Relaxed structures from a DFT study of Au on Ge's site in GeO2 (P3121)

They can include metastable forms and reference structures, such as a clean host or a free molecule. Learned potentials proposed many of the starting structures, and made any amorphous part.

A periodic cell (AuGe23O48, charge +3, atomic moments summing to 1.7 μB), relaxed in r2SCAN with forces of up to 0.68 eV/Å left:
72
Lattice="-4.9875 -8.6387 0 -9.9751 0 0 0 0 -11.3487" pbc="T T T"
Ge -8.595 -6.235 -11.341
Ge -11.113 -2.014 -11.213
O -6.853 -0.184 -10.987
O -9.293 -4.696 -10.853
O -4.144 -4.321 -10.936
O -1.673 -0.406 -10.766
O -12.78 -8.577 -10.073
O -6.336 -2.92 -9.959
O -8.733 -7.292 -9.939
O -11.418 -3.156 -9.889
Ge -5.236 -4.283 -9.55
Ge -10.404 -4.541 -9.499
Ge -7.697 -8.607 -9.402
O -11.318 -6.01 -9.12
O -6.132 -5.732 -9.149
O -3.782 -1.305 -8.983
O -9.208 -2.015 -8.582
Au -7.589 -1.022 -8.405
O -4.361 -3.919 -8.071
O -6.687 -8.224 -8.004
O -9.485 -4.46 -7.948
O -11.092 -8.607 -7.841
Ge -10.912 -6.841 -7.606
Ge -6.017 -6.644 -7.621
Ge -3.662 -2.378 -7.598
O -4.347 -6.909 -7.128
O -9.251 -7.013 -7.031
Ge -9.04 -3.066 -6.981
O -2.017 -2.603 -7.013
O -7.253 -2.459 -6.953
O -11.796 -6.09 -6.27
O -6.836 -5.781 -6.288
O -4.5 -1.739 -6.173
O -9.633 -1.802 -5.919
Ge -13.463 -6.24 -5.735
Ge -8.476 -6.128 -5.739
Ge -6.129 -1.873 -5.586
Ge -1.39 -1.831 -5.556
O -9.142 -4.436 -5.394
O -4.063 -4.644 -5.189
O -1.913 -0.212 -5.172
O -6.794 -0.344 -5.09
O -13.755 -7.207 -4.282
O -6.251 -3.026 -4.262
O -8.698 -6.981 -4.205
O -11.469 -2.965 -4.194
Ge -5.178 -4.358 -3.871
Ge -10.238 -4.19 -3.908
Ge -12.795 -8.561 -3.7
Ge -7.837 -8.445 -3.733
O -11.108 -5.674 -3.572
O -6.251 -5.622 -3.338
O -3.855 -1.215 -3.314
O -8.902 -1.189 -3.164
O -9.215 -3.915 -2.504
O -6.8 -8.222 -2.319
O -11.748 -8.142 -2.343
O -4.163 -3.923 -2.318
Ge -11.003 -6.576 -2.053
Ge -6.164 -6.644 -1.893
Ge -8.685 -2.362 -1.868
Ge -3.602 -2.185 -1.875
O -6.966 -2.534 -1.458
O -9.431 -6.951 -1.381
O -4.458 -6.708 -1.407
O -2.004 -2.595 -1.314
Ge -3.631 -5.232 -0.971
O -11.906 -5.58 -0.868
O -6.96 -5.868 -0.534
O -4.518 -1.496 -0.53
O -9.425 -1.862 -0.351
Ge -6.133 -1.943 -0.051

A periodic cell (AuGe23O48, charge -2, atomic moments summing to 0.9 μB), relaxed in r2SCAN with forces of up to 0.15 eV/Å left:
72
Lattice="-4.9875 -8.6387 0 -9.9751 0 0 0 0 -11.3487" pbc="T T T"
Ge -3.697 -5.985 -11.292
Ge -11.031 -2.067 -11.272
O -4.375 -4.348 -11.048
O -9.226 -4.705 -10.799
O -1.604 -0.446 -10.817
O -8.702 -7.298 -9.973
O -6.19 -2.469 -10.022
O -11.325 -3.157 -9.911
O -4.068 -6.664 -9.744
Ge -5.317 -3.944 -9.603
Ge -7.626 -8.582 -9.477
Ge -10.257 -4.473 -9.372
Au -13.707 -8.59 -9.348
O -8.893 -1.92 -9.064
O -11.31 -5.818 -8.999
O -6.443 -5.202 -9.016
O -3.612 -1.273 -8.903
O -6.615 -8.013 -8.166
O -4.258 -3.83 -8.176
O -11.922 -8.494 -8.087
O -9.298 -4.28 -7.89
Ge -6.137 -6.372 -7.717
Ge -11.245 -6.964 -7.64
Ge -8.595 -2.679 -7.546
Ge -3.538 -2.369 -7.53
O -9.549 -7.159 -7.095
O -4.537 -6.715 -7.087
O -6.895 -2.858 -7.069
O -1.921 -2.759 -6.966
O -7.082 -5.91 -6.292
O -11.933 -6.118 -6.203
O -4.449 -1.687 -6.178
O -9.344 -1.983 -6.086
Ge -8.71 -6.346 -5.778
Ge -3.624 -6.222 -5.68
Ge -6.133 -1.981 -5.748
Ge -11.002 -2.191 -5.537
O -6.865 -0.442 -5.328
O -4.187 -4.632 -5.161
O -1.591 -0.561 -5.156
O -9.371 -4.875 -5.082
O -8.681 -7.43 -4.377
O -13.855 -7.359 -4.342
O -6.272 -2.951 -4.266
O -11.287 -3.225 -4.139
Ge -7.819 -0.067 -3.888
Ge -5.229 -4.277 -3.777
Ge -2.649 -0.075 -3.832
Ge -10.297 -4.615 -3.586
O -6.242 -5.647 -3.334
O -8.874 -1.382 -3.336
O -3.66 -1.424 -3.343
O -11.286 -5.932 -3.054
O -11.688 -8.465 -2.576
O -6.682 -8.267 -2.408
O -9.132 -4.049 -2.353
O -4.225 -3.948 -2.375
Ge -6.07 -6.692 -1.914
Ge -8.575 -2.43 -1.931
Ge -3.55 -2.402 -1.873
Ge -11.225 -7.095 -1.53
O -9.444 -6.973 -1.386
O -6.897 -2.51 -1.398
O -4.424 -6.863 -1.339
O -1.901 -2.696 -1.345
O -4.351 -1.533 -0.585
O -6.943 -5.988 -0.55
O -12.01 -5.853 -0.502
O -9.408 -1.765 -0.519
Ge -6.086 -1.477 -0.167
O -11.485 -8.418 -0.066
Ge -8.606 -6.242 -0.037

A periodic cell (AuGe23O48, charge -3), relaxed in r2SCAN with forces of up to 0.28 eV/Å left:
72
Lattice="-4.9875 -8.6387 0 -9.9751 0 0 0 0 -11.3487" pbc="T T T"
Ge -8.492 -6.403 -11.294
Ge -3.679 -6.252 -11.157
Ge -10.916 -1.855 -11.203
O -1.936 -0.359 -11.225
O -4.332 -4.602 -10.931
O -9.197 -4.852 -10.835
O -11.42 -3.288 -10.233
O -6.216 -2.581 -10.06
O -8.397 -7.325 -9.822
O -4.161 -7.125 -9.745
Ge -5.291 -4.011 -9.579
Ge -10.286 -4.414 -9.521
Ge -2.208 -0.012 -9.465
O -10.469 -1.043 -9.43
O -6.417 -5.24 -8.967
O -11.336 -5.677 -8.896
O -3.361 -1.278 -8.946
Au -8.668 -0.328 -8.872
O -11.803 -8.434 -8.196
O -9.251 -3.847 -8.198
O -4.282 -3.778 -8.14
O -6.711 -7.954 -7.891
Ge -11.216 -6.898 -7.624
Ge -6.166 -6.331 -7.604
Ge -8.568 -2.317 -7.615
Ge -3.474 -2.325 -7.569
O -9.518 -7.03 -7.115
O -6.922 -2.8 -7.078
O -4.514 -6.618 -7.048
O -1.941 -2.885 -6.908
O -7.083 -5.77 -6.19
O -4.426 -1.609 -6.243
O -11.911 -6.197 -6.131
O -9.349 -2.029 -6.02
Ge -6.088 -1.968 -5.777
Ge -8.706 -6.294 -5.739
Ge -3.605 -6.203 -5.615
Ge -11.012 -2.246 -5.525
O -6.903 -0.46 -5.356
O -1.635 -0.611 -5.203
O -9.477 -4.875 -5.067
O -4.085 -4.592 -5.106
O -8.683 -7.425 -4.383
O -13.831 -7.366 -4.299
O -6.16 -2.907 -4.273
O -11.31 -3.222 -4.085
Ge -7.776 -0.074 -3.863
Ge -2.626 -0.065 -3.858
Ge -5.102 -4.194 -3.708
Ge -10.307 -4.593 -3.513
O -6.114 -5.569 -3.295
O -8.836 -1.362 -3.269
O -3.646 -1.362 -3.267
O -11.254 -5.902 -2.897
O -11.562 -8.462 -2.632
O -6.548 -8.218 -2.551
O -9.053 -4.053 -2.379
O -4.035 -3.918 -2.35
Ge -5.99 -6.682 -1.92
Ge -8.523 -2.448 -1.892
Ge -3.326 -2.373 -1.839
Ge -11.156 -7.172 -1.454
O -6.811 -2.589 -1.479
O -1.641 -2.528 -1.43
O -9.379 -7.112 -1.294
O -4.366 -6.957 -1.321
O -6.904 -5.977 -0.596
O -4.269 -1.748 -0.504
O -9.217 -1.81 -0.401
O -11.986 -6.038 -0.344
Ge -6.002 -1.605 -0.212
O -11.455 -8.568 -0.083

A periodic cell (AuGe23O48, charge +1), relaxed in r2SCAN with forces of up to 0.27 eV/Å left:
72
Lattice="-4.9875 -8.6387 0 -9.9751 0 0 0 0 -11.3487" pbc="T T T"
Ge -8.671 -6.247 -11.336
Ge -11.008 -1.967 -11.277
O -6.565 -0.203 -11.326
O -9.328 -4.696 -10.858
O -4.147 -4.548 -10.803
O -1.665 -0.379 -10.843
O -6.323 -2.871 -10.067
O -8.772 -7.314 -9.943
O -11.345 -3.054 -9.923
Au -12.122 -8.557 -9.501
Ge -7.665 -8.59 -9.451
Ge -5.301 -4.194 -9.506
Ge -10.311 -4.39 -9.42
O -6.292 -5.571 -9.037
O -3.749 -1.259 -8.969
O -11.282 -5.766 -8.929
O -9.162 -1.571 -8.927
O -8.924 -0.216 -8.717
O -6.675 -8.167 -8.052
O -4.315 -3.859 -8.086
O -9.258 -4.091 -8.02
O -11.782 -8.236 -7.585
Ge -6.052 -6.582 -7.596
Ge -3.598 -2.336 -7.587
Ge -11.029 -6.666 -7.413
Ge -8.673 -2.539 -7.446
O -4.351 -6.684 -7.175
O -6.961 -2.655 -7.069
O -1.934 -2.623 -7.08
O -9.319 -6.883 -7.041
O -4.432 -1.674 -6.176
O -6.827 -5.943 -6.134
O -11.833 -5.83 -6.073
O -9.425 -1.755 -6.066
Ge -13.512 -6.189 -5.696
Ge -6.098 -1.934 -5.692
Ge -8.503 -6.194 -5.648
Ge -1.15 -1.956 -5.647
O -9.136 -4.62 -5.172
O -1.758 -0.364 -5.21
O -4.138 -4.638 -5.082
O -6.711 -0.398 -5.131
O -13.824 -7.325 -4.374
O -8.752 -7.268 -4.253
O -11.315 -3.009 -4.245
O -6.225 -2.975 -4.246
Ge -5.268 -4.357 -3.79
Ge -10.222 -4.322 -3.808
Ge -7.823 -0.022 -3.828
Ge -2.793 -0.026 -3.834
O -11.243 -5.687 -3.39
O -3.765 -1.436 -3.361
O -6.364 -5.619 -3.285
O -8.866 -1.329 -3.278
O -11.791 -8.254 -2.456
O -6.814 -8.328 -2.381
O -9.233 -3.989 -2.382
O -4.138 -4.069 -2.265
Ge -11.105 -6.726 -1.969
Ge -6.259 -6.738 -1.912
Ge -8.593 -2.421 -1.912
Ge -3.469 -2.358 -1.902
O -6.885 -2.675 -1.527
O -9.481 -6.989 -1.372
O -4.55 -6.822 -1.441
O -1.837 -2.663 -1.373
Ge -3.719 -5.389 -0.891
O -12.015 -5.81 -0.731
O -7.011 -5.988 -0.517
O -4.345 -1.754 -0.528
O -9.338 -1.771 -0.444
Ge -6.071 -1.883 -0.177

A periodic cell (AuGe23O48, charge +3, atomic moments summing to 1.7 μB), relaxed in r2SCAN with forces of up to 0.22 eV/Å left:
72
Lattice="-4.9875 -8.6387 0 -9.9751 0 0 0 0 -11.3487" pbc="T T T"
Ge -8.761 -6.293 -11.324
Ge -11.019 -1.903 -11.331
O -1.754 -0.347 -10.886
O -9.385 -4.734 -10.84
O -4.142 -4.575 -10.786
O -9.003 -7.47 -9.982
O -6.321 -2.9 -10.025
O -11.224 -2.87 -9.867
Au -11.321 -8.493 -9.562
Ge -5.321 -4.262 -9.499
O -8.512 -0.072 -9.496
Ge -2.767 -0.021 -9.474
Ge -10.293 -4.283 -9.404
O -6.309 -5.652 -9.069
O -3.847 -1.32 -8.981
O -11.36 -5.577 -8.857
O -8.956 -1.07 -8.946
O -6.781 -8.209 -8.078
O -9.113 -4.021 -8.114
O -4.394 -3.927 -8.041
O -11.481 -8.194 -7.684
Ge -6.071 -6.656 -7.637
Ge -3.693 -2.39 -7.58
Ge -11.088 -6.481 -7.364
O -4.383 -6.852 -7.172
O -2.02 -2.647 -7.096
O -9.37 -6.701 -7.043
Ge -8.67 -3.214 -6.658
O -6.965 -2.896 -6.736
O -6.813 -5.971 -6.163
O -4.468 -1.631 -6.185
O -9.535 -1.801 -6.12
O -11.98 -5.806 -6.034
Ge -3.688 -6.204 -5.681
Ge -1.274 -1.901 -5.693
Ge -8.456 -6.237 -5.64
Ge -6.063 -1.936 -5.538
O -9.076 -4.503 -5.285
O -6.817 -0.394 -5.196
O -1.816 -0.302 -5.234
O -4.309 -4.655 -5.107
O -13.91 -7.314 -4.332
O -11.391 -2.988 -4.293
O -8.756 -7.213 -4.218
O -6.134 -2.869 -4.026
Ge -7.77 -8.625 -3.797
Ge -10.255 -4.226 -3.82
Ge -7.869 0 -3.843
Ge -5.305 -4.368 -3.705
O -11.114 -5.715 -3.543
O -3.759 -1.404 -3.364
O -8.844 -1.371 -3.315
O -6.443 -5.586 -3.192
O -11.826 -8.217 -2.488
O -6.792 -8.319 -2.365
O -9.237 -3.972 -2.427
O -4.094 -4.096 -2.265
Ge -11.093 -6.692 -2.065
Ge -8.597 -2.408 -1.91
Ge -3.443 -2.367 -1.935
Ge -6.292 -6.728 -1.834
O -6.923 -2.787 -1.494
O -9.499 -6.996 -1.412
O -4.578 -6.806 -1.407
O -1.802 -2.654 -1.413
Ge -3.708 -5.388 -0.891
O -11.985 -5.757 -0.836
O -4.324 -1.866 -0.522
O -9.332 -1.722 -0.455
O -7.07 -6.08 -0.4
Ge -6.047 -2.029 -0.19
O -6.43 -0.279 -0.067

A periodic cell (AuGe23O48, charge +3), relaxed in r2SCAN with forces of up to 0.13 eV/Å left:
72
Lattice="-4.9875 -8.6387 0 -9.9751 0 0 0 0 -11.3487" pbc="T T T"
Ge -8.633 -6.231 -11.344
Ge -11.048 -1.951 -11.299
O -6.647 -0.28 -11.231
O -9.296 -4.674 -10.874
O -4.098 -4.445 -10.864
O -1.696 -0.371 -10.837
O -8.811 -7.301 -9.955
O -6.28 -2.882 -9.995
O -11.272 -2.994 -9.882
Au -12.312 -8.611 -9.501
Ge -7.74 -8.606 -9.469
Ge -5.243 -4.239 -9.524
Ge -10.274 -4.377 -9.446
O -6.166 -5.682 -9.132
O -9.209 -0.167 -9.113
O -11.284 -5.752 -8.977
O -3.816 -1.293 -9.016
O -9.613 -1.268 -8.724
O -9.173 -4.133 -8.074
O -4.31 -3.916 -8.07
O -6.765 -8.187 -8.049
O -11.651 -8.308 -7.736
Ge -6.048 -6.631 -7.647
Ge -3.654 -2.35 -7.617
Ge -11.05 -6.637 -7.466
O -4.375 -6.875 -7.135
O -1.986 -2.597 -7.105
O -9.373 -6.921 -7.034
O -6.978 -2.87 -6.79
Ge -8.669 -3.264 -6.668
O -6.859 -5.88 -6.25
O -4.458 -1.628 -6.219
O -11.894 -5.871 -6.138
O -9.497 -1.838 -6.088
Ge -8.468 -6.279 -5.695
Ge -3.59 -6.213 -5.691
Ge -1.248 -1.893 -5.681
Ge -6.055 -1.934 -5.583
O -9.088 -4.551 -5.318
O -6.772 -0.386 -5.177
O -1.752 -0.282 -5.215
O -4.199 -4.644 -5.145
O -13.785 -7.271 -4.296
O -11.369 -2.996 -4.294
O -8.69 -7.182 -4.213
O -6.112 -2.888 -4.082
Ge -12.773 -8.623 -3.79
Ge -7.718 -8.598 -3.785
Ge -5.232 -4.359 -3.768
Ge -10.228 -4.234 -3.835
O -11.079 -5.727 -3.545
O -3.72 -1.376 -3.389
O -6.323 -5.629 -3.29
O -8.816 -1.308 -3.253
O -9.196 -3.951 -2.456
O -11.725 -8.222 -2.429
O -6.747 -8.3 -2.345
O -4.089 -4.038 -2.284
Ge -11.017 -6.668 -2.038
Ge -6.197 -6.703 -1.877
Ge -8.586 -2.393 -1.88
Ge -3.48 -2.302 -1.924
O -6.901 -2.716 -1.467
O -9.423 -6.969 -1.394
O -4.491 -6.779 -1.408
O -1.856 -2.652 -1.386
Ge -3.648 -5.328 -0.929
O -11.925 -5.703 -0.844
O -4.375 -1.67 -0.57
O -6.972 -5.951 -0.499
O -9.352 -1.769 -0.408
Ge -6.05 -1.964 -0.135

A periodic cell (AuGe23O48, charge +3, atomic moments summing to 3.4 μB), relaxed in r2SCAN with forces of up to 0.88 eV/Å left:
72
Lattice="-4.9875 -8.6387 0 -9.9751 0 0 0 0 -11.3487" pbc="T T T"
Ge -8.706 -6.259 -11.346
Ge -11.025 -1.956 -11.308
O -6.491 -0.333 -11.318
O -9.376 -4.721 -10.861
O -1.73 -0.385 -10.871
O -4.118 -4.561 -10.802
O -8.876 -7.396 -9.977
O -6.325 -2.936 -10.03
O -11.282 -2.953 -9.87
O -13.934 -8.351 -9.559
Au -11.128 -8.622 -9.476
Ge -7.7 -8.633 -9.462
Ge -5.301 -4.283 -9.512
Ge -10.303 -4.338 -9.414
O -6.26 -5.691 -9.077
O -3.863 -1.255 -8.964
O -9.255 -0.788 -9.031
O -11.319 -5.688 -8.89
O -9.12 -4.03 -8.132
O -4.383 -3.911 -8.057
O -6.759 -8.216 -8.034
O -11.456 -8.296 -7.625
Ge -6.043 -6.658 -7.613
Ge -3.707 -2.371 -7.582
Ge -11.08 -6.564 -7.371
O -4.364 -6.848 -7.127
O -2.03 -2.61 -7.111
O -9.356 -6.749 -7.045
O -6.981 -2.877 -6.751
Ge -8.685 -3.213 -6.684
O -6.812 -5.933 -6.175
O -4.486 -1.625 -6.185
O -11.94 -5.822 -6.053
O -9.537 -1.8 -6.133
Ge -8.448 -6.239 -5.653
Ge -3.645 -6.199 -5.652
Ge -1.273 -1.894 -5.696
Ge -6.083 -1.927 -5.542
O -9.094 -4.515 -5.314
O -6.818 -0.387 -5.156
O -1.803 -0.297 -5.215
O -4.255 -4.634 -5.108
O -13.864 -7.283 -4.282
O -11.401 -3.003 -4.317
O -8.742 -7.203 -4.219
O -6.144 -2.885 -4.046
Ge -10.272 -4.249 -3.852
Ge -12.844 -8.634 -3.792
Ge -7.77 -8.622 -3.785
Ge -5.278 -4.363 -3.721
O -11.132 -5.733 -3.536
O -3.757 -1.403 -3.359
O -8.866 -1.348 -3.285
O -6.396 -5.613 -3.246
O -9.248 -3.989 -2.464
O -6.793 -8.314 -2.353
O -11.797 -8.238 -2.437
O -4.096 -4.094 -2.263
Ge -11.07 -6.698 -2.047
Ge -6.254 -6.722 -1.866
Ge -8.622 -2.432 -1.915
Ge -3.456 -2.368 -1.925
O -6.944 -2.819 -1.517
O -9.476 -7.005 -1.398
O -4.546 -6.819 -1.413
O -1.817 -2.662 -1.408
Ge -3.688 -5.397 -0.893
O -11.962 -5.749 -0.83
O -7.029 -6.013 -0.457
O -4.367 -1.853 -0.535
O -9.34 -1.788 -0.436
Ge -6.087 -2.064 -0.203

A periodic cell (AuGe53O108, charge +3, atomic moments summing to 1.7 μB), relaxed in r2SCAN with forces of up to 0.15 eV/Å left:
162
Lattice="7.4813 -4.3193 -11.3487 0 8.6387 -11.3487 7.4813 4.3193 11.3487" pbc="T T T"
O 5.859 4.687 -19.43
O 7.955 2.441 -17.476
Ge 6.254 2.371 -16.991
O 5.687 3.961 -16.593
O 3.731 5.72 -15.691
O 8.623 5.638 -15.618
O 6.251 1.351 -15.514
Ge 4.707 4.36 -15.163
Ge 7.241 -0.013 -15.129
Ge 9.702 4.355 -15.086
O 8.715 2.925 -14.667
O 6.172 7.321 -14.692
O 11.191 7.239 -14.585
O 5.839 4.65 -13.84
O 8.349 0.292 -13.657
O 10.671 4.661 -13.647
Ge 6.5 6.209 -13.362
Ge 8.889 2.053 -13.165
Ge 11.374 6.211 -13.158
O 3.081 5.909 -12.939
O 5.536 1.681 -12.768
O 8.168 6.034 -12.838
Ge 8.819 -1.027 -12.267
O 7.956 2.727 -11.862
O 5.682 6.758 -11.895
O 10.571 6.949 -11.77
Ge 3.966 6.594 -11.595
Ge 6.289 2.416 -11.353
Ge 8.875 6.717 -11.364
Ge 11.373 2.375 -11.27
O 3.553 8.328 -11.349
O 8.366 -0.067 -10.908
O 5.651 3.988 -10.911
O 8.208 8.273 -10.869
O 10.709 3.943 -10.848
O 13.322 8.241 -10.846
O 3.646 5.758 -10.061
O 6.141 1.333 -9.963
O 8.622 5.648 -9.98
O 11.134 1.325 -9.874
O 13.807 5.69 -9.821
Ge 7.267 0.059 -9.507
Ge 9.663 4.323 -9.469
Ge 4.642 4.391 -9.519
Ge 7.217 8.633 -9.461
Ge 12.29 8.632 -9.46
Au 3.591 8.728 -9.49
O 1.324 8.456 -9.332
O 6.423 -1.44 -9.151
O 3.627 3.036 -9.044
O 8.643 2.976 -8.98
O 11.249 7.306 -8.962
O 0.953 7.352 -8.962
O 6.091 7.367 -8.951
O 8.231 0.379 -8.075
O 5.619 4.734 -8.093
O 10.664 4.681 -8.065
O 8.196 9.019 -8.052
Ge 3.899 1.972 -7.665
Ge 6.473 -2.362 -7.632
Ge 8.869 1.943 -7.563
Ge 11.316 6.232 -7.568
Ge 6.312 6.259 -7.573
O 3.476 9.057 -7.619
O 8.142 -2.562 -7.083
O 10.533 1.672 -7.052
O 5.553 1.769 -7.126
O 7.983 6.006 -7.11
O 12.943 5.871 -6.969
O 2.983 5.824 -6.819
Ge 1.326 5.329 -6.643
O 5.582 -1.612 -6.303
O 3.011 2.702 -6.295
O 8.052 2.632 -6.158
O 5.495 6.999 -6.193
O 10.482 6.957 -6.195
O 13.013 2.642 -6.147
O 10.554 -1.528 -5.964
Ge 3.924 -1.909 -5.783
Ge 1.418 2.257 -5.747
Ge 6.368 2.432 -5.703
Ge 8.817 6.687 -5.701
Ge 8.85 -1.872 -5.617
Ge 11.337 2.373 -5.645
Ge 3.892 6.722 -5.558
O 3.216 -0.361 -5.295
O 0.87 4.012 -5.258
O 8.195 -0.31 -5.176
O 10.707 3.939 -5.164
O 5.758 4.019 -5.227
O 8.164 8.247 -5.217
O 3.25 8.29 -5.108
O 1.253 1.371 -4.254
O 6.125 1.383 -4.298
O 8.635 5.639 -4.292
O 11.185 1.315 -4.234
O 6.197 9.964 -4.214
O 3.722 5.683 -4.142
Ge 2.245 -0.062 -3.858
Ge 12.184 -0.049 -3.754
Ge 7.173 0.063 -3.788
Ge 4.783 4.317 -3.786
Ge 9.675 4.316 -3.78
Ge 7.194 8.576 -3.783
O 13.766 2.921 -3.403
O 3.715 2.964 -3.43
O 8.629 3.002 -3.254
O 6.144 7.256 -3.283
O 11.18 7.326 -3.327
O 8.633 11.635 -3.306
O 3.283 0.34 -2.498
O 8.16 0.387 -2.364
O 10.72 4.691 -2.406
O 8.235 8.938 -2.404
O 13.176 0.331 -2.325
O 5.742 4.632 -2.339
Ge 3.9 1.907 -2.028
Ge 8.854 10.513 -1.95
Ge 8.813 1.939 -1.858
Ge 13.751 1.915 -1.916
Ge 6.363 6.213 -1.87
Ge 11.341 6.26 -1.923
O 5.518 1.671 -1.412
O 10.478 1.659 -1.365
O 0.481 1.852 -1.4
O 8.04 5.992 -1.395
O 3.002 5.931 -1.272
O 5.557 10.233 -1.311
O 2.997 2.799 -0.761
O 12.942 2.759 -0.615
O 5.541 6.911 -0.468
O 10.531 6.957 -0.517
O 8.105 11.176 -0.493
O 7.988 2.6 -0.432
Ge 6.305 2.375 0.002
Ge 11.321 2.398 -0.005
Ge 8.868 6.692 -0.004
Ge 6.43 10.968 0.033
O 5.635 3.909 0.522
O 10.664 3.949 0.484
O 8.231 8.257 0.507
O 6.053 1.24 1.366
O 11.271 1.34 1.402
O 8.649 5.661 1.414
Ge 4.663 4.287 1.942
Ge 9.678 4.32 1.896
Ge 7.239 8.561 1.924
O 8.635 3.001 2.417
O 6.139 7.268 2.383
O 3.654 2.937 2.492
O 5.665 4.646 3.348
O 10.74 4.714 3.257
O 8.315 8.722 3.337
Ge 8.883 1.925 3.793
Ge 6.294 6.219 3.797
Ge 3.964 2.123 4.038
O 10.578 1.674 4.193
O 5.668 1.868 4.344
O 7.963 5.91 4.298
O 8.173 2.61 5.265
Ge 6.509 2.429 5.796
O 5.834 3.984 6.269

A periodic cell (AuGe53O108, charge +3, atomic moments summing to 1.7 μB), relaxed in r2SCAN with forces of up to 0.10 eV/Å left:
162
Lattice="7.4813 -4.3193 -11.3487 0 8.6387 -11.3487 7.4813 4.3193 11.3487" pbc="T T T"
O 5.849 4.683 -19.428
O 7.985 2.461 -17.457
Ge 6.277 2.386 -16.989
O 5.697 3.971 -16.59
O 3.722 5.715 -15.685
O 8.641 5.639 -15.607
O 6.27 1.365 -15.514
Ge 4.714 4.366 -15.16
Ge 7.256 -0.002 -15.132
Ge 9.723 4.355 -15.086
O 8.725 2.934 -14.652
O 6.197 7.318 -14.689
O 11.201 7.24 -14.59
O 5.849 4.653 -13.84
O 8.357 0.29 -13.651
O 10.722 4.651 -13.666
Ge 6.532 6.204 -13.365
Ge 8.907 2.049 -13.161
Ge 11.402 6.208 -13.167
O 3.095 5.903 -12.944
O 5.554 1.689 -12.776
O 8.197 6.011 -12.835
Ge 8.832 -1.036 -12.265
O 5.712 6.743 -11.894
O 7.981 2.692 -11.837
O 10.599 6.935 -11.774
Ge 3.995 6.569 -11.601
Ge 8.904 6.702 -11.363
O 3.593 8.31 -11.366
Ge 6.303 2.403 -11.35
O 8.385 -0.12 -10.876
O 10.722 3.934 -10.865
O 5.686 3.979 -10.896
O 8.236 8.261 -10.876
O 13.326 8.27 -10.858
O 3.679 5.745 -10.061
O 6.144 1.311 -9.971
O 8.656 5.641 -9.973
O 11.158 1.316 -9.888
O 13.848 5.736 -9.831
Ge 7.269 0.044 -9.496
Ge 9.697 4.314 -9.47
Ge 4.675 4.383 -9.507
Ge 7.249 8.616 -9.464
Ge 12.291 8.637 -9.467
Au 3.656 8.718 -9.509
O 1.407 8.504 -9.442
O 6.394 -1.43 -9.116
O 3.651 3.033 -9.04
O 8.671 2.973 -8.98
O 6.141 7.337 -8.955
O 11.258 7.302 -8.971
O 0.948 7.525 -8.871
O 8.245 0.374 -8.073
O 5.652 4.722 -8.079
O 10.711 4.673 -8.073
O 8.216 9.02 -8.054
Ge 3.906 1.967 -7.658
Ge 6.465 -2.372 -7.612
Ge 8.888 1.936 -7.566
Ge 6.352 6.247 -7.564
Ge 11.351 6.229 -7.577
O 3.527 9.041 -7.635
O 8.137 -2.583 -7.078
O 10.555 1.674 -7.061
O 5.56 1.75 -7.121
O 8.022 5.995 -7.099
O 12.988 5.89 -6.985
O 3.019 5.808 -6.804
Ge 1.348 5.354 -6.647
O 5.591 -1.629 -6.268
O 3.027 2.708 -6.291
O 8.068 2.622 -6.162
O 10.524 6.942 -6.191
O 5.528 7 -6.193
O 13.031 2.634 -6.144
O 10.567 -1.561 -5.966
Ge 3.923 -1.906 -5.77
Ge 1.426 2.274 -5.761
Ge 6.384 2.425 -5.709
Ge 8.858 6.683 -5.694
Ge 8.86 -1.886 -5.623
Ge 11.352 2.371 -5.647
Ge 3.926 6.72 -5.554
O 3.233 -0.348 -5.287
O 0.878 4.025 -5.263
O 8.208 -0.319 -5.192
O 10.715 3.934 -5.166
O 5.784 4.017 -5.235
O 8.211 8.246 -5.212
O 3.242 8.275 -5.125
O 1.239 1.374 -4.279
O 6.148 1.38 -4.298
O 8.661 5.641 -4.284
O 11.194 1.311 -4.24
O 6.21 9.946 -4.243
O 3.771 5.691 -4.13
Ge 2.238 -0.05 -3.865
Ge 12.197 -0.05 -3.758
Ge 7.196 0.058 -3.797
Ge 4.824 4.319 -3.787
Ge 9.693 4.311 -3.774
Ge 7.221 8.574 -3.79
O 13.767 2.937 -3.403
O 3.746 2.967 -3.441
O 6.17 7.254 -3.291
O 11.189 7.329 -3.326
O 8.639 11.632 -3.323
O 8.637 3.007 -3.247
O 3.249 0.356 -2.489
O 8.194 0.376 -2.379
O 10.745 4.688 -2.405
O 8.239 8.951 -2.398
O 13.186 0.339 -2.331
O 5.795 4.616 -2.344
Ge 3.912 1.911 -2.037
Ge 8.87 10.524 -1.957
Ge 8.833 1.93 -1.862
Ge 13.759 1.925 -1.921
Ge 6.396 6.21 -1.879
Ge 11.355 6.262 -1.924
O 5.524 1.647 -1.415
O 10.504 1.676 -1.38
O 0.495 1.851 -1.422
O 8.075 6.011 -1.407
O 3.021 5.919 -1.28
O 5.59 10.253 -1.325
O 3.016 2.807 -0.767
O 12.965 2.755 -0.6
O 5.566 6.895 -0.475
O 10.557 6.957 -0.51
O 8.131 11.211 -0.505
O 8.002 2.568 -0.43
Ge 6.317 2.346 -0.003
Ge 11.334 2.404 -0.004
Ge 8.89 6.705 -0.004
Ge 6.455 11.005 0.017
Ge 3.915 6.688 0.067
O 5.655 3.884 0.518
O 10.677 3.955 0.485
O 8.251 8.269 0.503
O 6.062 1.203 1.358
O 11.259 1.338 1.397
O 8.658 5.668 1.407
Ge 4.684 4.279 1.934
Ge 9.682 4.324 1.892
Ge 7.261 8.598 1.917
O 8.638 3.004 2.407
O 6.136 7.334 2.393
O 3.666 2.943 2.496
O 5.702 4.669 3.32
O 10.729 4.714 3.267
O 8.36 8.772 3.31
Ge 8.896 1.932 3.786
Ge 6.303 6.247 3.777
Ge 3.981 2.11 4.03
O 10.591 1.686 4.192
O 5.695 1.899 4.321
O 7.985 5.965 4.255
O 8.193 2.622 5.261
Ge 6.527 2.431 5.788
O 5.845 3.98 6.266
